| Compound | Space group | Case | experimental value | Theory | Volume per atom [A^3/atom] |
|---|---|---|---|---|---|
| trigonal Al3As3Si3Se2S | P31m | - | - | rev-vdW-DF2 | 23.8 |
| trigonal As2O3 | P31c | pressure: 7.5 GPa | As2O3 (P21/c) at ambient pressure: volume 16.34 Å³/atom (298 K, diffraction) | GGA-PBEsol | 11.7 |
| trigonal BiCdRbI6 | P312 | - | - | PET-MAD-S 1.6 (machine-learned potential) | 47.7 |
| tetragonal MgInZr2 | P4/mmm | - | - | PET-OMAD-S (machine-learned potential) | 21.4 |
| orthorhombic Zn3CdMgSe5 | Imm2 | - | - | r²SCAN | 24.6 |
| rhombohedral Zn4BeSSe4 | R3m | - | - | OFR2 | 20.6 |
| tetragonal Hg4SSeTe2 | I-42m | - | - | vdW-DF3-opt1 | 31.3 |
| monoclinic GaAuMgSe3 | Cm | - | - | r²SCAN | 25.2 |
| trigonal Al3NP2 | P3m1 | - | - | optB88-vdW | 17.5 |
| monoclinic Bi2AsS2 | C2/m | - | - | PBEsol0 | 24.9 |
| trigonal SnHfS2Se2 | P-3m1 | -1% equibiaxial strain in (0001) | - | LDA | 22.0 |
| orthorhombic ZnCd3Te4 | Pmm2 | - | - | r²SCAN+rVV10 | 32.9 |
| cubic CuAgLa2 | Fm-3m | - | - | GGA-PBEsol | 24.9 |
| tetragonal AgBaGe3 | I4mm | - | - | HSE | 23.0 |
| Cs2CaCl4 | I4/mmm | - | - | GGA-PBEsol | 34.5 |
| trigonal InZn3LaEu | P3m1 | - | - | HSE | 25.8 |
| tetragonal RhTa | P4/mmm | - | - | OFR2 | 15.5 |
| orthorhombic PdAgO2 | Pmmm | - | - | LDA | 13.0 |
| Hf3NbC4 | Pmmm | - | - | r²SCAN-L | 12.1 |
| orthorhombic NiCuAg8 | Cmmm | - | - | GGA-PBEsol | 15.5 |
| MoO3 | Pnna | - | MoO3 (Pnma): volume 12.69 Å³/atom (diffraction) | LDA | 12.6 |
| NaLiZnPbSe4 | Pc | - | - | PET-OMat-S (machine-learned potential) | 28.8 |
| rhombohedral Cu3Pt2 | R-3m | -2.4% equibiaxial strain in (0001) | - | r²SCAN+D3(BJ) | 12.7 |
| orthorhombic Al2TiHf | Cmmm | - | - | GGA-PBEsol | 17.1 |